Calculated properties

| Formula | Symmetry | Functional | Volume per atom [Å³ per atom] | lab value |
|---|---|---|---|---|
| neodymium barium nitride Nd₃BaN | Pm3̄m, no. 221 | PBEsol | 26 | - |
| indium antimonide InSb | R3̄m, no. 166 | HISS | 28 | InSb (F-43m): volume 34.12 Å³/atom (diffraction) |
| Na2Fe2OTe2 | I4/mmm | PBEsol | 19 | - |
| SrAuP | P63/mmc | N12 | 22 | - |
| pyrite-type Ir₃Te₈ | R3̄, no. 148 | r²SCAN | 25 | - |
| potassium copper fluoride KCuF₂ | R3̄m, no. 166 | PBEsol | 20 | - |
| ordered Si₀.₅Ge₀.₅ | P3̄m1, no. 164 | SCAN | 21 | - |
| NbOIBr₂ | C2, no. 5 | optB88-vdW | 27 | - |
| Sc-Pd-Cd-Zn compound ScPdCdZn | F4̄3m, no. 216 | HSE06 | 18 | - |
| calcium magnesium antimonide CaMg₅Sb₄ | P3̄m1, no. 164 | r²SCAN | 27 | - |
| MgCd₅S₂Te₄ | P3m1, no. 156 | HISS | 31 | - |
| ZrPtSTeSe₂ | Cm, no. 8 | r2SCAN+D3(BJ) | 23 | - |